Computed values

In experiments on MgTi2O5 (Cmcm), a = 3.739, b = 9.719, c = 10.016 Å (powder XRD, on the paper's own axes) and the density is 3.58 g/cm³. PBE gives pseudobrookite-type magnesium dititanate a length of lattice vector a of 3.755 Å, a b of 9.814 Å, a c lattice constant of 10.12 Å, a D_calc of 3.565 g/cc, a mean nearest-neighbor separation of 1.900 Å and a minimum first-shell distance around Ti of 1.814 Å.
PBEsol predicts that ordered In0.75Ga0.25As (space group Cm, #8) has a length of lattice vector a of 14.03 Å, a b of 4.227 Å, a c lattice constant of 7.334 Å, a D_calc of 5.537 g/cc, a mean nearest-neighbor separation of 2.544 Å and a ∠(a, c) of the conventional cell of 99.97 °.
PBEsol gives InScN2 (space group P-4m2) a length of lattice vector a of 3.495 Å, a c lattice constant of 4.833 Å, a D_calc of 5.282 g/cc and a mean nearest-neighbor separation of 2.107 Å.
As measured, SnO2 (P42/mnm) has a = 4.72, c = 3.18 Å (powder, room-temperature XRD) and a density of 7.02 g/cm³ (cassiterite, specific gravity). PBE gives tetragonal rutile tin(IV) oxide a length of lattice vector a of 4.832 Å, a c lattice constant of 3.243 Å, a D_calc of 6.612 g/cc, a mean nearest-neighbor separation of 2.092 Å, a minimum first-shell distance around Sn of 2.092 Å and a longest center-to-vertex distance in the Sn coordination polyhedron of 2.095 Å.
PBEsol predicts that VTiO3 (space group Pm-3m) (at 4 GPa) has a length of lattice vector a of 3.769 Å, a D_calc of 4.553 g/cc and a mean nearest-neighbor separation of 2.041 Å.
PBEsol gives HfTiO2S2 (space group Cmmm) (at 16 GPa) a length of lattice vector a of 6.477 Å, a b of 8.389 Å, a c lattice constant of 3.055 Å, a D_calc of 6.452 g/cc and a mean nearest-neighbor separation of 2.087 Å.
r2SCAN predicts that Ta2Nb3N5 (space group C2/m) (at 16 GPa) has a length of lattice vector a of 10.28 Å, a b of 3.025 Å, a c lattice constant of 7.544 Å, a D_calc of 11.47 g/cc, a mean nearest-neighbor separation of 2.128 Å and a minimum first-shell distance around N of 2.055 Å.
PBEsol predicts that Pb3Hg2Te5 (space group C2/m) (+1.2% biaxial strain in the (100) plane) has a length of lattice vector a of 14.40 Å, a b of 4.509 Å, a c lattice constant of 10.94 Å, a D_calc of 8.916 g/cc, a mean nearest-neighbor separation of 3.097 Å and a minimum first-shell distance around Pb of 3.162 Å.
r2SCAN gives AlB3Sb4 (space group P-43m, #215) a length of lattice vector a of 5.516 Å, a D_calc of 5.407 g/cc, a mean nearest-neighbor separation of 2.368 Å, a minimum first-shell distance around B of 2.345 Å and a longest center-to-vertex distance in the B coordination polyhedron of 2.345 Å.
PBEsol predicts that ordered In0.5Ga0.5Te (space group R-3m, #166) has a length of lattice vector a of 4.218 Å, a c lattice constant of 20.88 Å, a D_calc of 6.809 g/cc and a mean nearest-neighbor separation of 2.969 Å.
PBEsol gives the hafnium zirconium chromium fluoride HfZr2CrF12 (space group R-3m, #166) (ε_biax = +2.4% in the (0001) plane) a length of lattice vector a of 6.024 Å, a c lattice constant of 27.44 Å, a D_calc of 3.703 g/cc, a mean nearest-neighbor separation of 2.019 Å, a minimum first-shell distance around Cr of 2.162 Å and a longest center-to-vertex distance in the Cr coordination polyhedron of 2.162 Å.
Measurements on unstrained PtS2 (P-3m1) find a = 3.543, c = 5.039 Å (diffraction) and a density of 7.85 g/cm³ (300 K). rev-vdW-DF2 gives 1T-platinum disulphide (space group P-3m1, #164) (ε_biax = -3.6% in the (0001) plane) a length of lattice vector a of 3.458 Å, a c lattice constant of 5.326 Å, a D_calc of 7.804 g/cc, a mean nearest-neighbor separation of 2.380 Å, a minimum first-shell distance around Pt of 2.380 Å and a longest center-to-vertex distance in the Pt coordination polyhedron of 2.380 Å.
PBEsol gives Nb5Ti3N8 (space group P2/m) (-2% uniaxial strain along [010]) a length of lattice vector a of 5.325 Å, a b of 2.986 Å, a c lattice constant of 10.23 Å, a D_calc of 7.489 g/cc, a mean nearest-neighbor separation of 2.128 Å and a minimum first-shell distance around Nb of 2.168 Å.
PBE+D3(BJ) gives the tin molybdenum sulfide SnMoS4 (space group P21/m, #11) (ε_biax = -1.5% in the (001) plane) a length of lattice vector a of 5.932 Å, a b of 3.384 Å, a c lattice constant of 11.79 Å, a D_calc of 4.870 g/cc, a mean nearest-neighbor separation of 2.470 Å and a minimum first-shell distance around Mo of 2.399 Å.
PBEsol predicts that diindium pentatelluride (space group I4/m, #87) (uniaxial [001] strain of +2.25%) has a length of lattice vector a of 7.956 Å, a c lattice constant of 7.456 Å, a D_calc of 6.105 g/cc, a mean nearest-neighbor separation of 2.864 Å, a minimum first-shell distance around In of 2.838 Å and a longest center-to-vertex distance in the In coordination polyhedron of 2.838 Å.
PBEsol predicts that TiTaSiGe (space group Pmmm, #47) (ε_biax = -1.5% in the (001) plane) has a length of lattice vector a of 3.518 Å, a b of 4.537 Å, a c lattice constant of 7.659 Å, a D_calc of 8.953 g/cc, a mean nearest-neighbor separation of 2.581 Å and a minimum first-shell distance around Si of 2.569 Å.
Experiment gives unstrained SnS (orthorhombic, Pnma) a density of 5.22 g/cm³ (298 K). rev-vdW-DF2 gives β-stannous sulfide (uniaxial [001] strain of +1.6%) a length of lattice vector a of 4.056 Å, a b of 11.49 Å, a c lattice constant of 4.167 Å, a D_calc of 5.156 g/cc, a mean nearest-neighbor separation of 2.601 Å and a minimum first-shell distance around S of 2.601 Å.
Measurements on Co2P (Pnma) find a = 5.646, b = 3.513, c = 6.608 Å (diffraction, on the paper's own axes). Measurements on unstrained Co2P (Pnma) find a density of 7.55 g/cm³ (X-ray). PBEsol predicts that orthorhombic dicobalt phosphide (ε_biax = +1.2% in the (100) plane) has a length of lattice vector a of 5.322 Å, a b of 3.510 Å, a c lattice constant of 6.610 Å, a D_calc of 8.005 g/cc, a mean nearest-neighbor separation of 2.179 Å and a minimum first-shell distance around Co of 2.146 Å.
PBE gives the yttrium scandium indium nitride Y3Sc2InN6 (space group P3m1, #156) (ε_biax = +0.5% in the (0001) plane) a length of lattice vector a of 3.387 Å, a c lattice constant of 16.28 Å, a D_calc of 5.705 g/cc, a mean nearest-neighbor separation of 2.362 Å, a minimum first-shell distance around Y of 2.393 Å and a longest center-to-vertex distance in the Y coordination polyhedron of 2.436 Å.
PBEsol gives the nickel germanide Ni5Ge3 (space group C2/c, #15) (10 GPa) a length of lattice vector a of 10.52 Å, a b of 6.556 Å, a c lattice constant of 6.171 Å, a D_calc of 9.291 g/cc, a mean nearest-neighbor separation of 2.330 Å and a minimum first-shell distance around Ge of 2.303 Å.
PBE gives the Ga-Sn compound GaSn (space group Imm2, #44) a length of lattice vector a of 5.478 Å, a b of 16.68 Å, a c lattice constant of 3.138 Å, a D_calc of 6.546 g/cc, a mean nearest-neighbor separation of 2.841 Å and a minimum first-shell distance around Ga of 2.731 Å.
PBE+D3(BJ) gives Hf2S2SeTe (space group Pm, #6) (uniaxial [010] strain of -1.5%) a length of lattice vector a of 6.273 Å, a b of 3.519 Å, a c lattice constant of 13.02 Å, a D_calc of 7.256 g/cc, a mean nearest-neighbor separation of 2.596 Å and a minimum first-shell distance around Te of 2.837 Å.
PBEsol predicts that the Nb-W-Mo-Pt compound NbW6MoPt4 (space group Pm, #6) (ε_biax = +2% in the (010) plane) has a length of lattice vector a of 4.835 Å, a b of 4.407 Å, a c lattice constant of 8.981 Å, a D_calc of 17.98 g/cc, a mean nearest-neighbor separation of 2.699 Å and a minimum first-shell distance around Pt of 2.672 Å.
In experiments on CaWO4 (scheelite, I41/a), the density is 6.1 g/cm³ (single crystal). PBE gives calcium wolframate (space group I41/amd, #141) a length of lattice vector a of 7.446 Å, a c lattice constant of 6.722 Å, a D_calc of 5.132 g/cc and a mean nearest-neighbor separation of 1.889 Å.
r2SCAN gives the Ti-Mo compound TiMo (space group R-3m, #166) a length of lattice vector a of 3.039 Å, a c lattice constant of 12.15 Å, a D_calc of 7.373 g/cc, a mean nearest-neighbor separation of 2.679 Å, a minimum first-shell distance around Mo of 2.679 Å and a longest center-to-vertex distance in the Mo coordination polyhedron of 3.039 Å.
PBEsol predicts that the silver indium gold antimonide Ag3In3AuSb (space group Pmm2, #25) has a length of lattice vector a of 4.197 Å, a b of 9.087 Å, a c lattice constant of 4.415 Å, a D_calc of 9.731 g/cc and a mean nearest-neighbor separation of 2.868 Å.
PBEsol gives the lead mercury vanadium phosphide Pb3HgVP4 (space group P-43m, #215) (4 GPa) a length of lattice vector a of 6.083 Å, a D_calc of 7.357 g/cc, a mean nearest-neighbor separation of 2.499 Å, a minimum first-shell distance around V of 2.206 Å, a longest center-to-vertex distance in the V coordination polyhedron of 2.206 Å and a relative volume change of -6.223 %.
PBEsol gives TaNbIr2 (space group P4/mmm) (+1.6% biaxial strain in the (001) plane) a length of lattice vector a of 2.893 Å, a c lattice constant of 7.595 Å, a D_calc of 17.20 g/cc, a mean nearest-neighbor separation of 2.786 Å, a minimum first-shell distance around Ta of 2.781 Å and a longest center-to-vertex distance in the Ta coordination polyhedron of 2.893 Å.
PBEsol predicts that ordered Ta0.6Nb0.4C (space group R-3m, #166) (uniaxial [11-20] strain of -1%) has a length of lattice vector a of 3.138 Å, a c lattice constant of 38.65 Å, a D_calc of 11.99 g/cc, a mean nearest-neighbor separation of 2.212 Å, a minimum first-shell distance around Nb of 2.215 Å and a longest center-to-vertex distance in the Nb coordination polyhedron of 2.234 Å.
PBE gives the barium calcium chloride Ba2CaCl6 (space group I4/mmm, #139) a length of lattice vector a of 5.259 Å, a c lattice constant of 20.04 Å, a D_calc of 3.161 g/cc and a mean nearest-neighbor separation of 2.871 Å.
As measured, SiC (P3m1) has a = 3.08, c = 47.85 Å (19H). As measured, SiC (α (hexagonal), P63mc) has a density of 3.217 g/cm³. r2SCAN predicts that 19H-carborundum (space group P3m1, #156) has a length of lattice vector a of 3.077 Å, a c lattice constant of 47.84 Å, a D_calc of 3.225 g/cc, a mean nearest-neighbor separation of 1.884 Å, a minimum first-shell distance around C of 1.883 Å and a longest center-to-vertex distance in the C coordination polyhedron of 1.894 Å.
Experiment gives MnNi2Al (Fm-3m) a = 5.818 Å (powder, X-ray diffraction). PBEsol gives L21 MnNi2Al a length of lattice vector a of 5.711 Å, a D_calc of 7.105 g/cc, a mean nearest-neighbor separation of 2.473 Å, a minimum first-shell distance around Al of 2.473 Å and a longest center-to-vertex distance in the Al coordination polyhedron of 2.473 Å.